Simulation summary

Formula; Space group; Case; Theory; Remark; Result; measured
TaCo2Al; P4/mmm; -; SevenNet-l3i5 (machine-learned potential); doubtful: it relaxed to a cell whose proportions differ from the given one's by over 8%; "single-crystal elastic constant C44 96.12 GPa; Poisson's ratio (Voigt–Reuss–Hill average) 0.372; polycrystalline longitudinal sound velocity 5.096 km/s; polycrystalline shear wave velocity 2.300 km/s; Debye temperature from elastic constants 328.7 K"; -
ZnS; P63/mmc; started as NiAs type; PET-MAD-S 1.6+D3(BJ) (machine-learned potential); -; V/N 16.1 Å^3/atom; ZnS (4-layer polytype, P63mc): volume = 19.81 Å³/atom (diffraction)
indium gallium aluminum nitride (In₃Ga₃Al₂N₈); Cm; +1.5% biaxial strain in the (100) plane; GGA-PBE; -; "hole effective mass (harmonic mean over directions) 0.374 m_0; strain energy per atom 5.599 meV/atom; average in-plane stress (σ_xx + σ_yy)/2 (tensile > 0) 4.486 GPa"; -
yttrium scandium aluminum nitride (YSc₂AlN₄); I4/mmm; -; GGA-PBE; -; V/N 11.7 Å^3/atom; -
palladium gold copper silicide (Pd₂Au₃Cu₂Si₃); P2/m; -0.8% uniaxial strain along [010]; MACE-MPA-0 (machine-learned potential); -; V/N 15.8 Å^3/atom; -
silver indium bismuth oxide (AgInBi₂O₇); I4̄m2; at 2.5 GPa; GGA-PBEsol; -; density of electronic states g(E) within roughly 0.4 eV on either side of the Fermi level 0.196 states/eV per atom; -
Al₂BGaP₄; Pm; -; GGA-PBE; -; electron effective mass 0.33 m_0; -
WMo; Cmmm; +2% biaxial strain in the (010) plane; EAM (force field); without LO-TO splitting; highest Γ-point phonon frequency 250 cm-1; -